Computed values

| crystal | space group | case | functional | cell volume per atom [Å3/atom] | measured |
|---|---|---|---|---|---|
| B$_2$NP | P$\bar{4}$m2, #115 | - | DFT-r2SCAN | 9 | - |
| antifluorite K$_2$Se | - | pressure: 2 GPa | DFT-PBEsol | 33 | K2Se (Fm-3m) at ambient pressure: volume 37.69 Å³/atom (diffraction) |
| cassiterite (SnO$_2$) | - | +3% (001) biaxial strain | revPBE+D3(BJ) | 13 | unstrained SnO2 (P42/mnm): volume 11.92 Å³/atom (diffraction) |
| SnSi$_3$ | P3m1, #156 | - | GFN1-xTB (tight binding) | 24 | - |
| Pd$_2$Cd$_3$ | P$\bar{3}$m1, #164 | - | MS2 | 19 | - |
| Al | R$\bar{3}$m, #166 | - | DFT-r2SCAN | 23 | Al (Fm-3m): volume 16.41 Å³/atom (diffraction) |
| rock-salt YS | Fm$\bar{3}$m, #225 | - | MS2 | 21 | volume 20.65 Å³/atom (diffraction) |
| B1 BaO | - | pressure: 1.5 GPa | DFT-PBEsol | 20 | - |
| HfSiC$_2$ | P$\bar{4}$m2, #115 | - | DFT-r2SCAN | 13 | - |
| zinc-blende AlAs | - | - | DFT (LDA) | 22 | volume 22.67 Å³/atom (diffraction) |
| LiPt$_7$ | Fm$\bar{3}$m, #225 | - | DFT-r2SCAN | 15 | volume 14.41 Å³/atom (diffraction) |
| NaZnSb | P4/nmm, #129 | pressure: 2 GPa | PET-MAD-S 1.6 (machine-learned potential) | 23 | NaZnSb (P4/nmm) at ambient pressure: volume 24.61 Å³/atom (diffraction) |
| HfPtSi | F-43m | -1.5% biaxial strain in the (111) plane | rSCAN | 18 | unstrained HfPtSi (Pnma): volume 15.91 Å³/atom (diffraction) |
| MgGeN$_2$ | P3m1, #156 | - | WC | 12 | - |
| fcc Li | - | - | DFT-PBE | 20 | volume 21.35 Å³/atom (diffraction) |
| Be$_2$C | Fm$\bar{3}$m, #225 | - | DFT-PBEsol | 7 | volume 6.77 Å³/atom (diffraction) |
| ScAl$_2$N$_3$ | P3m1, #156 | +1% [0001] uniaxial strain | DFT-PBE | 12 | - |
| rock-salt LaTe | Fm-3m | -3% biaxial strain in the (111) plane | DFT-PBEsol | 32 | unstrained LaTe (Fm-3m): volume 33.22 Å³/atom (diffraction) |
| Nb | Im-3m | - | vdW-DF-cx | 18 | volume 17.98 Å³/atom (diffraction) |
| NaAlSi | F$\bar{4}$3m, #216 | - | PET-OMat-S (machine-learned potential) | 21 | NaAlSi (P4/nmm): volume 21.03 Å³/atom (diffraction) |
| Ru$_2$Ge$_3$ | I4/mmm, #139 | - | DFT-r2SCAN | 15 | Ru2Ge3 (Pbcn): volume 14.68 Å³/atom (diffraction) |
| ZnTe | F$\bar{4}$3m, #216 | - | DFT-PBE | 30 | volume 28.08 Å³/atom (diffraction) |
| SrGaGeH | P3m1, #156 | - | PET-OMAD-S (machine-learned potential) | 19 | - |
| Ga$_2$PSb | P3m1, #156 | - | DFT-PBE | 25 | - |